Bi3TeSe6 in P21/m, (10-2) surface
functional: r2SCAN+rVV10
work function: 4.66 eV

β-AlLi, (3 3 1) slab
functional: DFT-r2SCAN
work function: 3.55 eV

Cr3AlB4 in Pmmm
functional: DFT-r2SCAN
shear modulus: 194 GPa
Young's modulus: 451 GPa

yttrium aluminum selenide YAlSe3 in Cmc21, (0 1 0) slab
functional: band alignment in G0W0 (on r2SCAN's bands)
ionisation energy by G0W0: 7.63 eV
electron affinity by G0W0 at the most stable face: 4.26 eV

ScTeBr in Pmmn
functional: DFT-HSE06
theoretical band gap: 1.19 eV

zirconium arsenide ZrAs in I41md
functional: DFT-r2SCAN
theoretical band gap: 0.00 eV
experiment: ZrAs (P63/mmc): band gap = 0 eV (metallic, no gap)

LiSbTe2 in R-3m, neutral Te vacancy
functional: r2SCAN+rVV10
change of the net moment by a vacancy: 0.00 μB

strontium aluminum oxide SrAl4O7 in C2/c
functional: r2SCAN+rVV10
net moment: 0.00 μB per atom